K₂Nb₂WO₉ (#156); r²SCAN; calculated band gap 2.58 eV
Pd3Tl2Se2 (R-3m); GGA-PBE; calculated band gap 0.00 eV
CsRbPdC₂ (#156), start: r²SCAN; GW (G₀W₀@r²SCAN); calculated band gap 2.77 eV
calcium borohydride (Ca(BH₄)₂) (#84); HSE; calculated band gap 6.58 eV
Cs₂GeP₂ (#72); HSE; calculated band gap 1.92 eV
thallium fluoride-I (#129); DD-RSH-CAM with spin-orbit coupling; calculated band gap 4.63 eV
SbTeI (C2/m); HSE; calculated band gap 1.20 eV; vs lab value: SbTeI (phase not stated): optical gap 1.25 eV (along c, E parallel to c)
potassium tetrafluoroaurate (KAuF₄) (#140); G0W0 with spin-orbit coupling; calculated band gap 6.68 eV
Bi₄O₇ (#62), start: r²SCAN; GW (G₀W₀@r²SCAN); calculated band gap 1.79 eV; vs lab value: Bi4O7 (P-1): band gap 1.82 eV (powder, UV-vis diffuse reflectance)
Sn(BF4)F (P-1); r²SCAN; calculated band gap 5.30 eV
Pb2(CO3)I2 (P21/c); HSE; calculated band gap 2.93 eV
Rb₄BaW₃O₁₂ (#173); r²SCAN; calculated band gap 5.12 eV
SrMnZnAs₂ (#156); HSE; calculated band gap 1.20 eV
CaYPtSi₃ (#44); r²SCAN; calculated band gap 0.00 eV
α-sodium hydroxide; HSE; calculated band gap 4.92 eV
K₃SbO₃ (#198); HSE; calculated band gap 4.42 eV